Calculated properties

1. Au (Fm-3m), (111) surface, 4.7 Å film: DFT (LDA) vacuum work function 5.87 eV [experimental value: work function = 5.3 eV (single crystal, (111) face)]
2. SiGe (Cm), arsenic atom occupying a germanium lattice site (site 3 of 6), substituted fraction x = 1/18: DFT (r2SCAN) (remark: doubtful) ΔE_sub 0.40 eV
3. SiGe₂N₄ (P1), aluminum atom occupying a germanium lattice site (site 6 of 8), substituted fraction x = 1/8: PET-OMat-S+D3(BJ) (machine-learned potential) ΔE_sub -1.39 eV
4. SnSi₄Ge₅ (R3m), neutral silicon vacancy (site 1 of 4), 30 atoms per supercell, pure elements as reference: DFT-PBEsol defect formation enthalpy ΔHf 2.48 eV
5. AlCu (R3̄m): DFT-PBEsol a-axis length 2.748 Å, unit-cell edge length c 12.23 Å
6. TaMo₃S₈ (Pmm2), neutral molybdenum vacancy (site 3 of 3), supercell size: 24 atoms: PBE+D3(BJ) mean outward displacement of first-shell atoms from the defect site 0.044 Å, largest displacement magnitude among host-lattice atoms 0.095 Å
7. ScAlN₂ (P3m1), (112̄0)-oriented surface, 10.0 Å slab: DFT (LDA) (remark: doubtful: it includes the strain energy of another functional's geometry) specific surface energy 1.65 J m⁻²
8. Ti₄NbN₅ (I4/m): DFT-PBE a-axis length 6.775 Å, unit-cell edge length c 4.292 Å, calculated density 5.975 g/cm3, average nearest-neighbor distance 2.116 Å, shortest interatomic distance 2.109 Å
9. In3GaSe4 (Pm): PBE+D3(BJ) volume 27.9 Å³ per atom
10. In₂TeSe (R3m): r2SCAN+D4 (remark: without LO-TO splitting) ω_max(Γ) 213 cm⁻¹
11. alpha-cristobalite silicon(IV) oxide (P4₁2₁2), (1 0 0)-oriented surface, 5.1 Å slab: PBE0@PBE electron affinity 1.98 eV [experimental value: SiO2 (phase not stated): electron affinity = 0.9 eV]
12. Si₆C₅Ge (Pmm2), neutral germanium self-interstitial, 48 atoms per supercell, pure elements as reference: r2SCAN+rVV10 defect formation enthalpy ΔHf 5.76 eV
13. Al₅P₃As₂ (R3m), (112̄0)-oriented surface, 4.0 Å slab: PBE+D3(BJ) (remark: doubtful: it includes the strain energy of another functional's geometry) specific surface energy 0.86 J m⁻²
14. ZrSiO4 (I-4m2): DFT-PBE E_form -2.86 eV/atom [experimental value: ZrSiO4 (zircon, I41/amd): formation enthalpy = -2035.5 kJ/mol, or -3.5161 eV/atom (298 K, drop solution calorimetry)]
15. molybdenum sulfoselenide (MoSeS) (C2/m): optB86b-vdW calculated band gap 0.73 eV [experimental value: MoSeS (P3m1): optical gap = 1.78 eV (film, 1 layer, 0 K, photoluminescence of the neutral exciton)]
16. MgAl₃Si₈ (R3̄m): PET-OMat-S (machine-learned potential) compression modulus 68 GPa